formula	symmetry	system	functional	remark	formation energy per atom [eV/atom]	lab value
AgO<sub>6</sub>RuTa	P312, no. 149	-	PBEsol	-	-1.5	-
Ag<sub>2</sub>GaLa<sub>4</sub>Zn	R-3m, no. 166	R-3m atomic arrangement with 50% mixed pairs	PET-OMAD-S (machine-learned potential)	-	-0.4	-
CoFe<sub>7</sub>	Pmmm, no. 47	-	PBEsol	-	0.0	-
CuTe<sub>5</sub>	Cmmm, no. 65	-	HSE06	doubtful: it includes the strain energy of another functional's geometry	0.1	-
Fe<sub>3</sub>Mn	Pmma, no. 51	-	PBEsol	-	0.0	-
Ti3NbN	Pm-3m	-	PET-OMat-S (machine-learned potential)	-	-0.7	-
AsBaBiMg<sub>2</sub>	Cm, no. 8	Cm atomic arrangement with 61% mixed pairs	r2SCAN	-	-1.0	-
Hf<sub>4</sub>S<sub>9</sub>TaTe	P3m1, no. 156	-	r²SCAN+D3(BJ)	doubtful: it includes the strain energy of another functional's geometry	-1.6	-
Co<sub>4</sub>Fe<sub>3</sub>Mn<sub>3</sub>	P3m1, no. 156	-	MACE-MPA-0 (machine-learned potential)	-	0.1	-
Ti3Se	Cmcm	-	vdW-DF-cx	-	-0.6	-
Pd<sub>5</sub>Si<sub>3</sub>	Cmmm, no. 65	-	r²SCAN-L	doubtful: it includes the strain energy of another functional's geometry	-0.3	-
L10 FePt	-	-	LDA	not the ground state; doubtful: it includes the strain energy of another functional's geometry	-0.1	formation enthalpy -45.9 kJ/mol (give or take 0.02)
ClF<sub>3</sub>K<sub>2</sub>Pd	Amm2, no. 38	-	PBEsol	-	-2.0	-
O<sub>2</sub>S<sub>3</sub>Sr<sub>2</sub>Y<sub>2</sub>	C2/m, no. 12	-	r2SCAN	-	-2.9	-
BiGe<sub>2</sub>Se<sub>3</sub>	C2/m, no. 12	-	SevenNet-0 (machine-learned potential)	doubtful: it includes the strain energy of another functional's geometry	-0.2	-
Sr2Ru2CP2	C2/m	-	optB88-vdW	doubtful: it includes the strain energy of another functional's geometry	-0.8	-
LiTaO3	R-3c	-	PBEsol	-	-2.7	LiTaO3 (hexagonal, R3c): formation enthalpy -1419.2 kJ/mol (298 K)
Pb<sub>6</sub>Se<sub>5</sub>	C2/m, no. 12	-	MACE-MPA-0 (machine-learned potential)	-	-0.4	-
NbSe<sub>4</sub>Ti	C2/m, no. 12	-	SevenNet-0 (machine-learned potential)	-	-0.8	-
Cd<sub>3</sub>Ga<sub>3</sub>O<sub>14</sub>SbSi<sub>2</sub>	P321, no. 150	-	r2SCAN	-	-2.1	-
F<sub>6</sub>HgKLiRb	P4<sub>2</sub>/mmc, no. 131	-	r²SCAN-L	doubtful: it includes the strain energy of another functional's geometry	-2.3	-
AlBa<sub>2</sub>O<sub>6</sub>W	Fm-3m, no. 225	-	LDA	-	-3.1	-
Cl3KTi	P6_3/mmc	-	TM	-	-1.8	-
Ga<sub>2</sub>Ni<sub>9</sub>Zn	P4/mmm, no. 123	-	r2SCAN	doubtful: it includes the strain energy of another functional's geometry	-0.2	-
Hf4ZrAg5	P4/mmm	-	PET-OMat-S (machine-learned potential)	-	0.0	-
MoS<sub>2</sub>Se<sub>2</sub>Ta	R3m, no. 160	-	rMS-RPBEl	doubtful: it includes the strain energy of another functional's geometry	-0.7	-
Ag<sub>2</sub>AsCuSe<sub>4</sub>	Aem2, no. 39	-	r2SCAN	doubtful: it includes the strain energy of another functional's geometry	-0.1	-
MoSi<sub>4</sub>Ta<sub>5</sub>	P4/m, no. 83	-	PBEsol	-	-0.6	-
ordered Hg<sub>0.2</sub>Mg<sub>0.8</sub>Se<sub>0.4</sub>Te<sub>0.6</sub>	R3m, no. 160	-	r2SCAN	-	-1.0	-
ordered NbPtS<sub>3.5</sub>Te<sub>0.5</sub>	Pm, no. 6	-	LDA	doubtful: it includes the strain energy of another functional's geometry	-0.7	-
In<sub>7</sub>Ti	Fm-3m, no. 225	-	HSE06	-	0.1	-
AsCuSe	Pbcn, no. 60	-	r2SCAN	-	-0.2	-